compound	symmetry	functional	result	observed
La3GdCu2O8	P4mm	r²SCAN+U	formation energy from the elements -2.94 eV atom⁻¹	-
LiAl(PO4)F	P-1	r²SCAN	effective mass of electrons 0.53 m_0	-
La3Au2Zn9	Immm	r²SCAN	CIELAB lightness 84; CIELAB red-green coordinate a* 1; CIE 1976 b* coordinate 1; CIELAB chroma 1	-
EuIr4In2Ge4	I-42m	HSE06	computed band-gap energy 0.34 eV	band gap = 0.26 eV (optical)
V2Rh3Pt4	C2/m	r²SCAN	DOS at EF with SOC 1.03 per eV per atom; cohesive energy including spin-orbit coupling 5.48 eV atom⁻¹	-
Mg6PdAg2	P-3m1	r²SCAN	mean atomic volume 18.7 Å³/atom	-
Y3ScMg	C2/m	r²SCAN	DOS at EF 0.72 per eV per atom	-
Y4NiGa3	Pmm2	r²SCAN	Bader partial charge averaged over Y sites 1.54 e; Bader partial charge averaged over Ni sites -1.63 e; Bader partial charge averaged over Ga sites -1.51 e	-
Sr2GaAlTe5	Cmc21	r²SCAN+rVV10	Te 5p electron count per atom (filled states) 4.7; mean energy of the filled tellurium 5p states measured from the valence band edge -2.06 eV	-
Sc8Si3Te4S	R-3m	r²SCAN	formation energy from the elements -1.26 eV atom⁻¹	-
K3LiAuO4	C2/c	r²SCAN	N_5d(EF) of Au in states/(eV·Au atom) 1.26; N_2p(EF) of O in states/(eV·O atom) 1.41	-
Co2RhPt3	Cmmm	r²SCAN	ρλ along the worst axis 11.2 ×10⁻¹⁶ Ω m²; current spin polarisation P 37 %	-
YScNi2	Fm-3m	r²SCAN	C_abs/V of a small sphere in water (400–700 nm) 21 μm²/μm³; C_abs/V of a small sphere in water (700–1350 nm) 8.7 μm²/μm³	-
LaTaN2S	P4mm	r²SCAN shifted to the HSE06 gap	ordinary refractive index at 589 nm 3.23; nc(589 nm) 2.81	-
KNaRuF6	P-31c	r²SCAN	magnetic polarization J 0.15 T	-
Y3ScCu2	Pmc21	r²SCAN	Y 4d electron count per atom (filled states) 2.2; occupied Y 4d band centre relative to EF -1.46 eV; Sc 3d electron count per atom (filled states) 1.7; occupied Sc 3d band centre relative to EF -1.18 eV; Cu 3d electron count per atom (filled states) 9.7; occupied Cu 3d band centre relative to EF -3.40 eV	-